Computed values

K2Ga4O7 (P-31m) by HSE06 -> HSE06 bulk modulus 140 GPa, modulus of rigidity from HSE06 72 GPa, elastic modulus E at the HSE06 level 185 GPa
Nb2Ta2SrO6 (P4/mmm) by HSE06 -> HSE06 bulk modulus 223 GPa, modulus of rigidity from HSE06 129 GPa, elastic modulus E at the HSE06 level 324 GPa
β-cadmium uranate by HSE06 -> HSE06 bulk modulus 132 GPa, modulus of rigidity from HSE06 45 GPa, elastic modulus E at the HSE06 level 121 GPa
strontium tellurate (SrTeO4) (Pbcn) by HSE06 -> HSE06 bulk modulus 83 GPa, modulus of rigidity from HSE06 36 GPa, elastic modulus E at the HSE06 level 95 GPa
Ti2Si2O7 (C2/m) by HSE06 -> HSE06 bulk modulus 179 GPa, modulus of rigidity from HSE06 75 GPa, elastic modulus E at the HSE06 level 198 GPa
CdRh2O4 (Fd-3m) by HSE06 -> HSE06 bulk modulus 196 GPa, modulus of rigidity from HSE06 55 GPa, elastic modulus E at the HSE06 level 151 GPa
ScGeO (P4/nmm) by HSE06 -> HSE06 bulk modulus 94 GPa, modulus of rigidity from HSE06 28 GPa, elastic modulus E at the HSE06 level 77 GPa
scheelite-type barium molybdate (I41/a) by HSE06 -> HSE06 bulk modulus 59 GPa, modulus of rigidity from HSE06 25 GPa, elastic modulus E at the HSE06 level 66 GPa [experimental value: bulk modulus 56 GPa (scheelite, high-pressure synchrotron powder X-ray diffraction)]
CdCaSeS (P3m1) by HSE06 -> HSE06 bulk modulus 37 GPa, modulus of rigidity from HSE06 12 GPa, elastic modulus E at the HSE06 level 32 GPa
wolframite-type indium tantalate by HSE06 -> HSE06 bulk modulus 192 GPa, modulus of rigidity from HSE06 78 GPa, elastic modulus E at the HSE06 level 205 GPa [experimental value: bulk modulus 179 GPa (powder, X-ray diffraction under pressure)]
Cu3YS3 (R-3) by HSE06 -> HSE06 bulk modulus 75 GPa, modulus of rigidity from HSE06 39 GPa, elastic modulus E at the HSE06 level 99 GPa
NaSr2Si3O9H (P-1) by HSE06 -> HSE06 bulk modulus 78 GPa, modulus of rigidity from HSE06 40 GPa, elastic modulus E at the HSE06 level 103 GPa
potassium cuprate(III) (KCuO2) (Cmcm) by HSE06 -> HSE06 bulk modulus 39 GPa, modulus of rigidity from HSE06 20 GPa, elastic modulus E at the HSE06 level 50 GPa
double perovskite CaBa2TeO6 by HSE06 -> HSE06 bulk modulus 115 GPa, modulus of rigidity from HSE06 69 GPa, elastic modulus E at the HSE06 level 172 GPa
palmierite-type strontium orthovanadate by HSE06 -> HSE06 bulk modulus 87 GPa, modulus of rigidity from HSE06 34 GPa, elastic modulus E at the HSE06 level 91 GPa
NbCuO3F (P-1) by HSE06 -> HSE06 bulk modulus 95 GPa, modulus of rigidity from HSE06 50 GPa, elastic modulus E at the HSE06 level 127 GPa
Al2MgGeN4 (I-42m) by HSE06 -> HSE06 bulk modulus 191 GPa, modulus of rigidity from HSE06 109 GPa, elastic modulus E at the HSE06 level 275 GPa
ZrHfSeS5 (Pm) by HSE06+D3 (remark: relaxed again to a volume 9% smaller than its try's) -> HSE06 bulk modulus 51 GPa, modulus of rigidity from HSE06 28 GPa, elastic modulus E at the HSE06 level 70 GPa
hexagonal yttrium oxysulphide (P-3m1) by HSE06 -> HSE06 bulk modulus 126 GPa, modulus of rigidity from HSE06 71 GPa, elastic modulus E at the HSE06 level 180 GPa
Ruddlesden–Popper Sn2Ba3O7 by HSE06 -> HSE06 bulk modulus 125 GPa, modulus of rigidity from HSE06 69 GPa, elastic modulus E at the HSE06 level 176 GPa
V2MnO5 (Cmcm) by HSE06 -> HSE06 bulk modulus 106 GPa, modulus of rigidity from HSE06 34 GPa, elastic modulus E at the HSE06 level 93 GPa
hafnon (hafnium silicate) by HSE06 -> HSE06 bulk modulus 235 GPa, modulus of rigidity from HSE06 114 GPa, elastic modulus E at the HSE06 level 294 GPa [experimental value: Young's modulus 297 GPa (powder, nanoindentation)]
Ga2SiS (I-42d) by HSE06 -> HSE06 bulk modulus 68 GPa, modulus of rigidity from HSE06 40 GPa, elastic modulus E at the HSE06 level 100 GPa